mBJ predicts that half-Heusler ZrRhBi has a theoretical lowest direct bandgap of 1.451 eV.
r2SCAN predicts that orthorhombic Zr7TiC2N2 (#44) has a mean interatomic distance between titanium and its 3 nearest neighbouring atoms of 2.150 Å.
PET-OMAD-S (machine-learned potential) gives CsZnInBr4Cl2 (C2) a polycrystalline shear modulus in the Voigt-Reuss-Hill approximation of 5.91 GPa, a Young's modulus (Voigt–Reuss–Hill average) of 15.79 GPa, a highest zone-center phonon frequency of the computed cell of 239.8 cm^-1, a mixing enthalpy with respect to P312 CsZnInCl6 and P312 CsZnInBr6 of 0.042 meV per atom, an isotropic Poisson ratio (VRH) of 0.335 and an aggregate compressional wave velocity V_P of 2.502 km s⁻¹.
BEEF-vdW gives triclinic TaVO5 (#2) an atomic volume of 11.6 Å^3/atom. As measured, TaVO5 (Pnma) has a volume of 16.19 Å³/atom (diffraction).